* Pb4CdSTe4(11-20) (#166), 4.4 Å film: r²SCAN+rVV10 ionization potential 5.06 eV
* Mg2SiO4 (Fd-3m), Zn substituting for Si, 1 in 8: PBEsol energy of substitution 8.60 eV
* BaLa2Pt (#166), neutral vacant La site (Va_La), 28-atom cell: r2SCAN average outward displacement of the defect's nearest neighbors -0.203 angstrom, maximum change in position of a host atom 0.218 angstrom
* FeRh2Ge(100) (#139), 4.0 Å film: PBEsol+SOC magnetic moment per atom 0.97 μ_B/atom
* La2NiGa10 (#139), neutral vacant Ga site (Va_Ga) (site 3 of 4), 26-atom cell: LDA N(E) within ~0.4 eV of EF 0.324 states/eV per atom
* Pb5Se2Te3 (Immm), (100) surface, 8.9 Å film: LDA (remark: doubtful: it includes the strain energy of another functional's geometry) surface energy 0.41 J/m²
* RbAuS2O8 (#2), neutral H at an interstitial site (H_i), 36-atom cell: LDA computed max. energy gap near EF 2.184 eV, computed E_gap (HOMO-LUMO) 0.423 eV
* GdCuO3 (R-3c): r2SCAN (remark: doubtful: the cells may be in different spin or electronic states, so their differences needn't come from the stated change) N(E) within ~0.4 eV of EF 0.254 states/eV per atom, spin polarization near the Fermi level -1.73 %
* Ca2GaAl2 (#12), neutral antisite Ga on the Al sublattice (Ga_Al) (9-fold site), 30-atom cell, from the pure elements: r2SCAN formation energy -0.60 eV
* full-Heusler MnCo2Si, Na atom occupying a Si lattice site (Na_Si), 1 in 8: HSE06 N(E) within ~0.4 eV of EF 0.446 states/eV per atom, spin polarization near the Fermi level -26.73 %, total spin moment per cell 44.23 Bohr magnetons, largest local spin magnetic moment μ_spin 3.625 Bohr magnetons
* HfWSi (#62), Sc atom occupying a Hf lattice site (Sc_Hf), 1 in 8: PBEsol N(E) within ~0.4 eV of EF 0.366 states/eV per atom
* Cs2SiH6(11-20) (#164), 5.7 Å film: HSE06 surface energy 0.27 J/m²
* Cs2SiH2F4 (C2/m), (010) surface, 11.8 Å film: HSE06 (remark: doubtful: it includes the strain energy of another functional's geometry) surface energy 0.33 J/m²
* RuRh2Pt (#139), Zn atom occupying a Pt lattice site (Zn_Pt), 12.5% Zn: HSE06 N(E) within ~0.4 eV of EF 0.769 states/eV per atom
* SrMg2Sn2 (#129), neutral native Sr interstitial (Sr_i), 30-atom cell, from the pure elements: HSE06 (remark: doubtful: it includes the strain energy of another functional's geometry) formation energy 1.94 eV
* Ag3Al(100) (#12), 4.0 Å film: PBEsol (remark: doubtful) electron work function 4.36 eV
* A15 Mo3Si, W atom occupying a Si lattice site (W_Si), 1 in 8: PET-OMat-S (machine-learned potential) energy of substitution 1.46 eV
* YMnNiGe2 (I-4m2), (100) surface, 8.0 Å film: LDA N(E) within ~0.2 eV of EF 0.926 states/eV per atom, spin polarization near the Fermi level -13.64 %, largest local spin magnetic moment μ_spin 3.343 Bohr magnetons
* LuAlSi (Cmcm), (100) surface, 7.9 Å film: optB88-vdW (remark: doubtful) N(E) within ~0.2 eV of EF 0.460 states/eV per atom
* CsRb2Ag3As2 (#166): r²SCAN0 computed max. energy gap near EF 2.735 eV, computed E_gap (HOMO-LUMO) 2.735 eV
* BaPtBiO6 (#149), neutral native O interstitial (O_i), 27-atom cell, from the pure elements: HSE06 (remark: doubtful: it includes the strain energy of another functional's geometry) formation energy 0.40 eV
* In3AlAs2Sb2 (#1), neutral vacant Sb site (Va_Sb) (next to 1 Al and 3 In), 32-atom cell: r²SCAN0 total spin moment per cell 1 Bohr magnetons, largest local spin magnetic moment μ_spin 0.172 Bohr magnetons
* La3Rh9P2 (#164), neutral vacant La site (Va_La) (site 2 of 2), 28-atom cell, from the pure elements: r²SCAN-L (remark: doubtful: it includes the strain energy of another functional's geometry) formation energy 5.53 eV
* Ir2Sb2SeS (P21): PET-OMAD-S (machine-learned potential) formation energy per atom -0.50 eV atom⁻¹
* UOSe(100) (#129), 5.7 Å film: PBEsol magnetic moment per atom 0.67 μ_B/atom
* MgBeSe2 (Cm), (010) surface, 3.8 Å film: HSE06 average nearest-neighbor distance ⟨dNN⟩ 2.226 angstrom, slab thickness d between the centres of the outermost atoms 2.807 angstrom, minimum distance between any two atoms 2.118 angstrom
* Sn5Ge2Si3 (Imm2), neutral Sn-on-Ge antisite (site 2 of 2), 30-atom cell: r2SCAN average outward displacement of the defect's nearest neighbors 0.129 angstrom, maximum change in position of a host atom 0.147 angstrom
* Al2CS (#122), As atom occupying a S lattice site (As_S), 1 in 10: r2SCAN computed max. energy gap near EF 1.423 eV, computed E_gap (HOMO-LUMO) 0.108 eV
* TiMnTe4 (#164), P atom occupying a Te lattice site (P_Te) (next to 3 Ti), 1 in 16: r²SCAN+rVV10 N(E) within ~0.4 eV of EF 0.388 states/eV per atom, spin polarization near the Fermi level 38.08 %, total spin moment per cell 11.79 Bohr magnetons, largest local spin magnetic moment μ_spin 3.667 Bohr magnetons
* SrNi4In2 (I4/mcm), Sn substituting for In, 1 in 8: HSE06 (remark: doubtful: it includes the strain energy of another functional's geometry) energy of substitution -0.52 eV
* Cu3Sn(100) (#139), 5.7 Å film: HSE06 computed energy gap 0.00 eV; vs expt.: bulk Cu3Sn (Cmcm): band gap = 0 eV (metallic, no gap)
* PdAl2 (Fm-3m), (110) surface, 14.6 Å film: r2SCAN N(E) within ~0.2 eV of EF 0.379 states/eV per atom